Calculated properties

* rhombohedral Mn3VSe6 (R-3), -0.8% biaxial strain in the (0001) plane: r²SCAN atomic volume 20.7 Å^3/atom
* cubic CeN (cerium nitride) (Fm-3m), -1% biaxial strain in the (111) plane: PBEsol density of states within about 0.2 eV of the Fermi energy 1.176 states/eV per atom, average electron speed at the Fermi level 2.449 10⁵ m/s, energy difference ΔE with respect to the unstrained lattice 2.694 meV/atom, average in-plane stress (tensile positive) -2.631 GPa
* monoclinic Li8TeSe3O16 (P2): LDA formation energy from the elements -1.65 eV atom⁻¹
* monoclinic CrZr5N6 (C2/m): r²SCAN (remark: not the ground state) atomic volume 11.6 Å^3/atom
* monoclinic Co2Y4Mg3 (P2/m), +1.5% uniaxial strain along [100]: LDA density of states within about 0.2 eV of the Fermi energy 0.885 states/eV per atom
* rhombohedral Zn3Hg2S3Te2 (R3m): PBEsol calculated band gap Eg 0.00 eV
* rhombohedral LaF2I (R-3m): EV93 calculated minimum direct band gap 2.934 eV
* tetragonal ZrTiCN (P4/mmm): r²SCAN (remark: without LO-TO splitting) maximum zone-center phonon frequency (no LO-TO splitting) 628 cm^-1
* rhombohedral GdOH (R-3m): GAM lowest Γ-point phonon frequency excluding acoustic modes (imaginary reported as negative) 87.84 cm^-1
* trigonal Na3ClBr2 (P-3m1): PBEsol lowest Γ-point phonon frequency excluding acoustic modes (imaginary reported as negative) 61.49 cm^-1, relative permittivity εr (electronic contribution, averaged over directions) 2.823, directionally averaged long-wavelength refractive index 1.680, Δn (ne − no) -0.005
* Mo2C (Pnma): LDA (remark: doubtful: it includes the strain energy of another functional's geometry) formation energy from the elements -0.19 eV atom⁻¹; vs measured: Mo2C (cph metal sublattice): formation enthalpy -0.16 eV/atom (298 K)
* orthorhombic AuAgK8Br6 (Immm): PET-OMAD-S (machine-learned potential) formation energy from the elements -1.33 eV atom⁻¹
* wurtzite indium arsenide: PBEsol atomic volume 28.2 Å^3/atom; vs measured: InAs (F-43m): volume 27.79 Å³/atom (diffraction)
* trigonal RuIr (P-3m1): PBEsol elastic stiffness c33 699.8 GPa, elastic stiffness c44 121.5 GPa, Poisson's ratio (Voigt–Reuss–Hill average) 0.295, polycrystalline P-wave velocity 5.816 km/s, transverse wave speed cT in a polycrystalline solid 3.136 km/s, Debye temperature derived from elastic moduli 435.4 K
* tetragonal CoIrFe4Si2 (P-4m2): PET-OMat-S (machine-learned potential) atomic volume 11.7 Å^3/atom
* monoclinic HgCd5S3Te3 (Cm), +1.6% biaxial strain in the (001) plane: PBEsol (remark: doubtful: the gap is so narrow that the bands may be inverted) hole effective mass (harmonic mean over directions) 0.169 m0
* Cs2KGaF6 (Fm-3m), +3% uniaxial strain along [001]: r2SCANh calculated band gap Eg 8.09 eV
* triclinic SnHf3Cd4O12 (P-1), +3% uniaxial strain along [001]: r²SCAN atomic volume 12.5 Å^3/atom
* TiCoNi2 (P4/mmm), +2% biaxial strain in the (001) plane: PBEsol strain along the (001) plane normal -2.060 %
* orthorhombic C6H2Br2N2O (P212121), at 3 GPa: HSE12s calculated band gap Eg 2.46 eV
* trigonal AlIn2N2As (P3m1), -1% biaxial strain in the (0001) plane: PBEsol atomic volume 17.1 Å^3/atom
* tetragonal Ga2AuAgSm (P4/nmm): HSE06 calculated band gap Eg 0.00 eV
* trigonal Al2In3BP6 (P3m1), at 3 GPa: HSE06 atomic volume 20.8 Å^3/atom
* cubic Co7Zr (Fm-3m): PBEsol compression modulus 198 GPa